## rhombohedral PtCoOSe (#160), -2.4% biaxial strain in the (10-10) plane
PET-OMAD-S (machine-learned potential) results
volume: 13.1 Å³ per atom

## orthorhombic TaRuAgCo (#47)
PET-OMat-S (machine-learned potential) results
energy of formation: 0.07 eV per atom

## ZrVS4 (P-6m2), -0.5% biaxial strain in the (0001) plane
HSE03 results
largest spin moment on one atom: 1.147 μB

## rhombohedral CsPt2Se3 (#166), +1% biaxial strain in the (10-10) plane
PET-OMat-S (machine-learned potential) results
energy relative to the unstrained cell: 0.981 meV/atom
mean in-plane stress, positive in tension: 0.469 GPa

## BiSbSe3 (R3m)
PET-OMAD-S+D3(BJ) (machine-learned potential) results
lowest optical phonon at the zone centre (negative if imaginary): 52.03 cm⁻¹

## orthorhombic MgAg2 (#71), -0.75% uniaxial strain along [001]
DFT (LDA) results
volume: 16.6 Å³ per atom

## HfTiN2 (P-6m2)
DFT-HSE06 results
theoretical band gap: 0.00 eV

## rhombohedral TaNbMo3Mn (#160)
DFT (LDA) results
density of states within about 0.2 eV of the Fermi level: 1.314 states/eV per atom
spin polarisation near the Fermi level: 7.68 %
largest spin moment on one atom: 0.779 μB

## NiClI, two-dimensional crystal
DFT-HSE06 results
largest spin moment on one atom: 1.530 μB

## rhombohedral SnGeSi6 (#160), at 1 GPa
DFT (LDA) results
theoretical smallest direct gap: 0.281 eV

## sulvanite-type Cu3NbS4
DFT-PBE results
remark: without LO-TO splitting
top optical phonon: 420 cm⁻¹
observed: highest zone-centre phonon 440 cm⁻¹ (infrared reflectivity)

## Ru (Fm-3m)
DFT (LDA) results
volume: 13.1 Å³ per atom
observed: Ru (P63/mmc): volume 13.57 Å³/atom (diffraction)

## rhombohedral GeSi7C8 (#160)
rSCAN results
theoretical band gap: 1.90 eV

## trigonal InGa5SbAs5 (#156), +1% biaxial strain in the (0001) plane
PET-MAD-S 1.6+D3(BJ) (machine-learned potential) results
volume: 24.7 Å³ per atom

## hexagonal YIn2GaO6 (#187)
DFT-HSE06 results
theoretical smallest direct gap: 3.008 eV

## trigonal MgSiN2 (#156)
mBJ results
mean electron mass: 0.33 electron masses

## trigonal AlNbC2 (#156)
SCAN results
remark: doubtful: it includes the strain energy of another functional's geometry
energy of formation: -0.01 eV per atom

## trigonal InGa2AsSb2 (#156), +2.25% shear strain between [0001] and [1-100]
DFT-PBEsol results
density of states within about 0.2 eV of the Fermi level: 0.076 states/eV per atom
energy relative to the unstrained cell: 1.140 meV/atom
shear stress: 0.571 GPa

## zinc blende GaN, +1% biaxial strain in the (001) plane
DFT-r2SCAN results
remark: without LO-TO splitting
top optical phonon: 541 cm⁻¹
observed: unstrained GaN (F-43m): highest zone-centre phonon 552 cm⁻¹

## NiO (R-3m), +1.8% shear strain between [1-100] and [0001]
rigid-ion Morse (force field) results
energy relative to the unstrained cell: 1.061 meV/atom
shear stress: 2.045 GPa

## tetragonal RbH8InN4 (#85), +1.5% biaxial strain in the (001) plane, other dimensions held
PBE0@PBE results
theoretical smallest direct gap: 4.755 eV

## monoclinic Sr2Cr2SiO7 (#4)
PBE+U results
energy of formation: -2.87 eV per atom

## Li2CuInAs2 (R3m), at 10 GPa
DFT-r2SCAN results
theoretical band gap: 0.00 eV

## BaTiO3 (Amm2)
SCAN results
theoretical band gap: 2.66 eV
observed: BaTiO3 (P4mm): band gap 3.25 eV